Within DFT-r2SCAN, Ti₃Al₃C₅ [P6₃/mmc, #194] is found to have a lattice constant a of 3.213 Å, a lattice constant c of 26.20 Å, a density of 4.035 g/cm³ and a mean distance to the nearest neighbour of 2.052 Å.
Within DFT-PBEsol, BaSrZr2O6 [Fm-3m] (-0.8% biaxial strain in the (111) plane) is found to have a lattice constant a of 8.300 Å, a density of 5.848 g/cm³, a mean distance to the nearest neighbour of 2.244 Å, a shortest distance from Ba to its first shell of neighbours of 2.920 Å, a longest distance from Ba to its first shell of neighbours of 2.949 Å and a strain normal to the (111) plane of 0.659 %.
LaNiAl₂ [Cmmm, #65] (+0.75% biaxial strain in the (001) plane) was studied in DFT-PBEsol, where its lattice constant a equals 4.302 Å, its lattice constant b equals 17.84 Å, its lattice constant c equals 4.171 Å, its density equals 5.221 g/cm³, its mean distance to the nearest neighbour equals 2.639 Å and its shortest distance from Ni to its first shell of neighbours equals 2.430 Å.
21R-SiC (+1% biaxial strain in the (11-20) plane) was studied in DFT (LDA), where its lattice constant a equals 3.088 Å, its lattice constant c equals 53.19 Å, its density equals 3.205 g/cm³, its mean distance to the nearest neighbour equals 1.884 Å, its shortest distance from Si to its first shell of neighbours equals 1.884 Å and its longest distance from Si to its first shell of neighbours equals 1.902 Å. As measured, unstrained SiC (21R, R3m) has a = 3.08, c = 52.89 Å. As measured, unstrained SiC (phase not stated) has a density of 3.217 g/cm³ (298 K).
Within DFT-PBEsol, Al2PAs [P-4m2] (P-4m2 order with 22% unlike pairs) is found to have a lattice constant a of 3.944 Å, a lattice constant c of 16.72 Å, a density of 3.062 g/cm³ and a mean distance to the nearest neighbour of 2.410 Å.
Pb3HfNb2O9 [Cmmm] (-3% biaxial strain in the (001) plane) was studied in DFT-PBEsol, where its lattice constant a equals 5.593 Å, its lattice constant b equals 16.65 Å, its lattice constant c equals 4.142 Å, its density equals 9.729 g/cm³, its mean distance to the nearest neighbour equals 2.141 Å and its shortest distance from Pb to its first shell of neighbours equals 2.742 Å.
Within DFT-PBEsol, paraelectric LiNbO₃ is found to have a lattice constant a of 5.184 Å, a lattice constant c of 13.64 Å, a density of 4.642 g/cm³ and a mean distance to the nearest neighbour of 1.972 Å. In experiments on it, a = 5.138, c = 13.499 Å (diffraction). In experiments on LiNbO3 (R3c), the density is 4.647 g/cm³.
Within DFT-PBEsol, Lu₂AgGa [P4/mmm, #123] (at 6 GPa) is found to have a lattice constant a of 3.334 Å, a lattice constant c of 7.050 Å, a density of 11.18 g/cm³, a mean distance to the nearest neighbour of 2.935 Å and a mean distance from the Lu site to its 14 nearest neighbours of 3.138 Å.
Within DFT-PBE, Hf2ZrV [Imm2] is found to have a lattice constant a of 3.381 Å, a lattice constant b of 9.843 Å, a lattice constant c of 4.939 Å, a density of 10.09 g/cm³, a mean distance to the nearest neighbour of 2.808 Å and a shortest distance from Hf to its first shell of neighbours of 2.790 Å.
Within DFT-PBEsol, C54 TiSi2 [Fddd] (+2% uniaxial strain along [001]) is found to have a lattice constant a of 4.746 Å, a lattice constant b of 8.184 Å, a lattice constant c of 8.678 Å, a density of 4.100 g/cm³, a mean distance to the nearest neighbour of 2.558 Å and a shortest distance from Ti to its first shell of neighbours of 2.573 Å. Experimentally, TiSi2 (Fddd) has a = 4.8, b = 8.27, c = 8.55 Å (quoted from Rosenkranz and Frommeyer, on the paper's own axes). Experimentally, unstrained TiSi2 (C54, Fddd) has a density of 4.126 g/cm³ (X-ray).
Within DFT-PBEsol, ilmenite-type MnSnO₃ [R3̄, #148] (+3% biaxial strain in the (0001) plane) is found to have a lattice constant a of 5.523 Å, a lattice constant c of 13.93 Å, a density of 6.003 g/cm³, a mean distance to the nearest neighbour of 2.093 Å, a shortest distance from Mn to its first shell of neighbours of 2.115 Å and a longest distance from Mn to its first shell of neighbours of 2.343 Å. As measured, unstrained MnSnO3 (R-3) has a = 5.359, c = 14.505 Å (diffraction).
A 2D form of NbSSe was studied in DFT-PBE, where its lattice constant a equals 3.411 Å, its mean distance to the nearest neighbour equals 2.525 Å, its height between the outermost atoms equals 3.233 Å, its shortest distance from Nb to its first shell of neighbours equals 2.476 Å and its longest distance from Nb to its first shell of neighbours equals 2.623 Å.
Ag₅CuSn₂ [Pmm2, #25] was studied in DFT-PBE, where its lattice constant a equals 4.791 Å, its lattice constant b equals 5.927 Å, its lattice constant c equals 5.263 Å, its density equals 9.336 g/cm³, its mean distance to the nearest neighbour equals 2.919 Å and its shortest distance from Ag to its first shell of neighbours equals 2.883 Å.
In₂Ga₃PAs₄ [R3m, #160] was studied in DFT-PBEsol, where its lattice constant a equals 4.095 Å, its lattice constant c equals 50.24 Å, its density equals 5.253 g/cm³, its mean distance to the nearest neighbour equals 2.458 Å, its shortest distance from Ga to its first shell of neighbours equals 2.353 Å and its longest distance from Ga to its first shell of neighbours equals 2.490 Å.
Hg2ZnTe3 [C2] (+0.5% uniaxial strain along [100]) was studied in DFT-PBE, where its lattice constant a equals 7.555 Å, its lattice constant b equals 4.898 Å, its lattice constant c equals 10.35 Å, its density equals 7.387 g/cm³, its mean distance to the nearest neighbour equals 2.712 Å and its shortest distance from Te to its first shell of neighbours equals 2.687 Å.
TaMo3S6Se2 [Pm] was studied in PBE+D3(BJ), where its lattice constant a equals 5.580 Å, its lattice constant b equals 3.222 Å, its lattice constant c equals 12.15 Å, its density equals 6.225 g/cm³, its mean distance to the nearest neighbour equals 2.432 Å and its β of the conventional cell equals 90.09 °.
Within DFT-PBE, Y2HfTiO7 [Cm] (-2% biaxial strain in the (010) plane) is found to have a lattice constant a of 6.684 Å, a lattice constant b of 9.776 Å, a lattice constant c of 5.338 Å, a density of 5.000 g/cm³, a mean distance to the nearest neighbour of 1.953 Å and a shortest distance from Ti to its first shell of neighbours of 1.790 Å.
Within DFT-PBE, Co₂Ni₂SiGe [P6̄m2, #187] (at 8 GPa) is found to have a lattice constant a of 3.920 Å, a lattice constant c of 4.916 Å, a density of 8.529 g/cm³, a mean distance to the nearest neighbour of 2.315 Å, a shortest distance from Co to its first shell of neighbours of 2.263 Å and a longest distance from Co to its first shell of neighbours of 2.585 Å.
Within DFT-PBE, Ru₂Co₄NiPt [P2/m, #10] (-1.5% biaxial strain in the (010) plane) is found to have a lattice constant a of 4.395 Å, a lattice constant b of 2.637 Å, a lattice constant c of 8.523 Å, a density of 11.78 g/cm³, a mean distance to the nearest neighbour of 2.515 Å and a shortest distance from Pt to its first shell of neighbours of 2.563 Å.
Within PBE+U, Cs₂MnSe₂O₆ [R3̄m, #166] is found to have a lattice constant a of 5.823 Å and a lattice constant c of 21.39 Å.
Al₃Ta₃N₈ [Pm, #6] (-0.75% biaxial strain in the (001) plane) was studied in DFT-PBEsol, where its lattice constant a equals 7.834 Å, its lattice constant b equals 3.279 Å, its lattice constant c equals 8.037 Å, its density equals 6.627 g/cm³, its mean distance to the nearest neighbour equals 1.897 Å and its shortest distance from N to its first shell of neighbours equals 1.843 Å.
Within DFT-PBE, Er₃Ni₆Al₂ [Im3̄m, #229] is found to have a lattice constant a of 8.849 Å. Experimentally, Er3Ni6Al2 (Im-3m) has a = 8.88 Å (Ce3Ni6Si2 type).
Within DFT-r2SCAN, KAlRu2O6 [Imm2] (-1% biaxial strain in the (001) plane) is found to have a lattice constant a of 5.743 Å, a lattice constant b of 7.135 Å, a lattice constant c of 5.211 Å, a density of 5.665 g/cm³, a mean distance to the nearest neighbour of 1.909 Å and a shortest distance from K to its first shell of neighbours of 2.296 Å.
Within DFT-PBEsol, Ba₂HfNbO₆ [P4/mmm, #123] is found to have a lattice constant a of 4.112 Å, a lattice constant c of 8.248 Å, a density of 7.645 g/cm³ and a mean distance to the nearest neighbour of 2.217 Å.